compound  symmetry  case  theory  remark  result  expt.
Nb3Br8 (triniobium octabromide)  R-3m, rhombohedral  -  B3LYP  it relaxed far from the starting structure; in its own antiferromagnetic order  net spin moment 0.0 μB per atom  -
cotunnite-type PbBr2  Pnma  on the r2SCAN+rVV10 structure  hybrid DFT (HSE06)  -  theoretical band gap 4.1 eV  band gap 4.1 eV (8 K, two-photon excitation spectroscopy)
fluorite ceria  -  geometry: r2SCAN  LC-ωPBE  -  theoretical minimum direct band gap 8.89 eV  smallest direct gap 3.27 eV (cubic fluorite, powder, UV-vis absorption)
ZnBa2Si2O7  C2/c, monoclinic  -  PBE+D3  -  a-axis lattice constant 8.460 Å; b-axis length 10.731 Å; c-axis lattice parameter 8.475 Å; lattice angle β 111.26 degrees  -
half-Heusler lithium zinc nitride  -  geometry: r2SCAN  G0W0 from r2SCAN  -  theoretical minimum direct band gap 2.00 eV  band gap 1.98 eV (photoacoustic spectroscopy)
KCu3S2  C2/m  -  PBE+D3  -  theoretical minimum direct band gap 0.59 eV  band gap 1.46 eV (powder, UV-vis absorption)
CuHg(SeO3)2  P21/c  -  HSEsol  -  theoretical band gap 3.8 eV  -
NbInCa2O6  P2_1/c, monoclinic  -  DFT (r2SCAN)  of the electrons alone, at long wavelengths  index of refraction (n) 2.09; linear birefringence 0.0271  -